{"formula": "NaP4N7", "sg": "C2/c", "xc": "Boltzmann equation in the hybrid HSE06", "relative coherence contribution to the lattice thermal conductivity at room temperature (BTE, HSE06) [%]": 2.90, "ratio of κ_L along the most conductive direction to that along the least conductive at room temperature (Boltzmann transport, HSE06)": 2.64, "min. principal κ_L (300 K, BTE, HSE06) [W m-1 K-1]": 10.89, "mean frequency-normalised phonon linewidth at room temperature from HSE06 Boltzmann transport [%]": 0.89, "Tr(κ_ph)/3 at room temperature at the HSE06 level [W m-1 K-1]": 18.7}
{"formula": "CdP4", "sg": "P21/c", "xc": "AMSET without the carriers' screening of phonons (r2SCAN's bands fitted to HSE06's, with spin-orbit coupling)", "μ_h (AMSET, 600 K) [cm2/V·s]": 40, "AMSET-calculated p-type power factor maximized over carrier concentration at 600 K [μW/(cm K²)]": 21.1, "S (AMSET, p = 10¹⁹ cm⁻³, T = 600 K) [uV/K]": 281, "peak p-type ZT at 600 K with an assumed lattice thermal conductivity": 0.43, "hole mobility μ_h at 600 K along the second-highest-mobility axis (AMSET) [cm2/V·s]": 29, "hole POP scattering rate at 600 K (undoped crystal) [per ps]": 136.5}
{"formula": "Sr2MnZrO6", "sg": "Fm-3m", "xc": "r2SCAN+U", "density ρ [g/cc]": 5.58}
{"formula": "BeZn3O4", "sg": "I-42m", "xc": "a thermal average over PBEsol's bands (fitted to HSE06's)", "n-type conductivity effective mass from HSE06 bands [m₀]": 0.322}
{"formula": "CdAsP", "sg": "Pna21", "xc": "Meep, on r2SCAN with the gap of HSE06", "wire-grid polarization extinction ratio (PER) at 193 nm [dB]": 21.4, "WGP transmittance T at λ = 193 nm [%]": 32}
{"formula": "Ga2Cu5Pd", "sg": "Pbam", "xc": "r²SCAN", "total magnetic moment per atom [μ_B/atom]": 0.00}
{"formula": "RhAgS2", "sg": "P21/m", "xc": "TASK", "computed band-gap energy [eV]": 1.09}
{"formula": "Zn2Na3SbO6", "sg": "C2/m", "xc": "r²SCAN", "shear modulus of elasticity [GPa]": 63, "modulus of elasticity in tension [GPa]": 159}
{"formula": "V2MgCu2O8", "sg": "P-1", "xc": "r2SCAN+U", "total magnetic moment per atom [μ_B/atom]": 0.00}
{"formula": "double perovskite WZnSr2O6", "sg": "P21/c", "xc": "r²SCAN", "volume [Å³/atom]": 12.5, "expt.": "volume = 12.52 Å³/atom (diffraction)"}
{"formula": "orthorhombic MgSiN2", "sg": "Pna21", "xc": "r²SCAN", "density ρ [g/cc]": 3.15, "energy above the convex hull of competing phases [meV atom⁻¹]": -215, "energy of cohesion [eV atom⁻¹]": 5.36, "expt.": "density = 3140 kg/m³ (ceramic, 300 K)"}
{"formula": "BiGeTe3", "sg": "P-31m", "xc": "r2SCAN+rVV10", "volume [Å³/atom]": 34.0}
{"formula": "ordered HoGe0.25Si0.75 (110) surface", "sg": "Pmm2", "xc": "r²SCAN", "γ_surf [J m⁻²]": 1.21}
{"formula": "AlKTe2", "sg": "I4/mcm", "xc": "r²SCAN", "a-axis lattice thermal conductivity at room temperature (r2SCAN, phonon BTE) [W m-1 K-1]": 0.84, "r2SCAN lattice thermal conductivity κ_L in the b direction at room temperature from the phonon Boltzmann equation [W m-1 K-1]": 0.84, "c-axis κ_lat at room temperature from first-principles Boltzmann transport (r²SCAN) [W m-1 K-1]": 3.84, "Λ_50 at room temperature (phonon BTE, r2SCAN) [nm]": 10.8, "κ_L (avg., isotopically pure, 300 K, r2SCAN-BTE) [W m-1 K-1]": 1.86, "four-phonon contribution to the total scattering rate of heat-carrying phonons at room temperature (BTE, r2SCAN) [%]": 23.1}
{"formula": "Ga2Y4O9 (20-1) surface", "sg": "P21/c", "xc": "r2SCAN+rVV10", "γ_surf [J m⁻²]": 1.37}
{"formula": "YPt4Ag", "sg": "F-43m", "xc": "r2SCAN+rVV10", "total magnetic moment per atom [μ_B/atom]": 0.00}